r2SCAN meta-GGA predicts that monoclinic O4 Pb1 Zr1 (space group P2/c) has a pressure coefficient dν/dP of the highest optical mode at Γ of 5.92 cm⁻¹ per GPa, a Grüneisen parameter γ of the highest Γ-point mode of 1.24, a pressure shift rate dν/dP of the highest-wavenumber Raman band of 5.92 cm⁻¹ per GPa, a smallest zone-centre mode Grüneisen parameter γ$_i$ (ω > 50 cm⁻¹) of -6.00, a bulk modulus K under hydrostatic loading of 146 GPa and an ω$_{max}$(Γ) without LO-TO splitting of 693 1/cm.
DFT (PBEsol) predicts that tetragonal Ce1 Os2 Si2 (space group I4/mmm) has a pressure coefficient dν/dP of the highest optical mode at Γ of 5.95 cm⁻¹ per GPa, a Grüneisen parameter γ of the highest Γ-point mode of 2.62, a pressure-induced shift rate of the highest-frequency Raman peak of 5.95 cm⁻¹ per GPa, a smallest zone-centre mode Grüneisen parameter γ$_i$ (ω > 50 cm⁻¹) of 0.87, a bulk modulus K under hydrostatic loading of 180 GPa and an ω$_{max}$(Γ) without LO-TO splitting of 409 1/cm.
r2SCAN meta-GGA predicts that trigonal Hf2 N3 Sc1 (space group P$\bar{3}$m1) has a pressure coefficient dν/dP of the highest optical mode at Γ of 3.67 cm⁻¹ per GPa, a Grüneisen parameter γ of the highest Γ-point mode of 1.74, a pressure-induced shift rate of the highest-frequency Raman peak of 3.67 cm⁻¹ per GPa, a smallest zone-centre mode Grüneisen parameter γ$_i$ (ω > 50 cm⁻¹) of 1.53 and a bulk modulus K under hydrostatic loading of 255 GPa.
r²SCAN+rVV10 gives AgCd2InSe4 (space group Cm) a pressure coefficient dν/dP of the highest optical mode at Γ of 4.97 cm⁻¹ per GPa, a Grüneisen parameter γ of the highest Γ-point mode of 1.10, a pressure-induced shift rate of the highest-frequency Raman peak of 4.97 cm⁻¹ per GPa, a smallest zone-centre mode Grüneisen parameter γ$_i$ (ω > 50 cm⁻¹) of 0.89, a bulk modulus K under hydrostatic loading of 49 GPa and an ω$_{max}$(Γ) without LO-TO splitting of 221 1/cm.
DFT-LDA predicts that chalcopyrite CuAlS2 (space group I-42d) has a pressure coefficient dν/dP of the highest optical mode at Γ of 6.57 cm⁻¹ per GPa, a Grüneisen parameter γ of the highest Γ-point mode of 1.45, a pressure-induced shift rate of the highest-frequency Raman peak of 6.57 cm⁻¹ per GPa, a smallest zone-centre mode Grüneisen parameter γ$_i$ (ω > 50 cm⁻¹) of -1.01, a bulk modulus K under hydrostatic loading of 99 GPa and an ω$_{max}$(Γ) without LO-TO splitting of 446 1/cm. When it is measured, the highest zone-centre phonon is 446 cm⁻¹ (single crystal, 300 K, Raman scattering).
r2SCAN meta-GGA predicts that rhombohedral N8 Sc5 Zr3 (space group R$\bar{3}$m) has a pressure coefficient dν/dP of the highest optical mode at Γ of 3.56 cm⁻¹ per GPa, a Grüneisen parameter γ of the highest Γ-point mode of 1.35, a pressure-induced shift rate of the highest-frequency Raman peak of 3.56 cm⁻¹ per GPa, a smallest zone-centre mode Grüneisen parameter γ$_i$ (ω > 50 cm⁻¹) of 1.16 and a bulk modulus K under hydrostatic loading of 231 GPa.
r2SCAN meta-GGA predicts that ErIrGe (space group Pnma) has a pressure coefficient dν/dP of the highest optical mode at Γ of 2.61 cm⁻¹ per GPa, a Grüneisen parameter γ of the highest Γ-point mode of 1.71, a pressure-induced shift rate of the highest-frequency Raman peak of 2.61 cm⁻¹ per GPa, a smallest zone-centre mode Grüneisen parameter γ$_i$ (ω > 50 cm⁻¹) of 1.25, a bulk modulus K under hydrostatic loading of 148 GPa and an ω$_{max}$(Γ) without LO-TO splitting of 226 1/cm.
r2SCAN meta-GGA predicts that monoclinic Bi1 O2 Rb1 (space group C2/c) has a pressure coefficient dν/dP of the highest optical mode at Γ of -2.69 cm⁻¹ per GPa, a Grüneisen parameter γ of the highest Γ-point mode of -0.11, a pressure-induced shift rate of the highest-frequency Raman peak of -1.83 cm⁻¹ per GPa, a smallest zone-centre mode Grüneisen parameter γ$_i$ (ω > 50 cm⁻¹) of -0.16, a bulk modulus K under hydrostatic loading of 22 GPa and an ω$_{max}$(Γ) without LO-TO splitting of 554 1/cm.
r²SCAN+U gives tetragonal spinel CuCr$_2$O$_4$ a pressure coefficient dν/dP of the highest optical mode at Γ of 4.86 cm⁻¹ per GPa, a Grüneisen parameter γ of the highest Γ-point mode of 1.37, a pressure-induced shift rate of the highest-frequency Raman peak of 4.86 cm⁻¹ per GPa, a smallest zone-centre mode Grüneisen parameter γ$_i$ (ω > 50 cm⁻¹) of -0.73, a bulk modulus K under hydrostatic loading of 181 GPa and an ω$_{max}$(Γ) without LO-TO splitting of 646 1/cm.
DFT (PBEsol) gives orthorhombic F2 O2 P1 Rb1 (space group Pnma) a pressure coefficient dν/dP of the highest optical mode at Γ of 6.05 cm⁻¹ per GPa, a Grüneisen parameter γ of the highest Γ-point mode of 0.06, a pressure-induced shift rate of the highest-frequency Raman peak of 6.05 cm⁻¹ per GPa, a smallest zone-centre mode Grüneisen parameter γ$_i$ (ω > 50 cm⁻¹) of -0.05, a bulk modulus K under hydrostatic loading of 13 GPa and an ω$_{max}$(Γ) without LO-TO splitting of 1284 1/cm.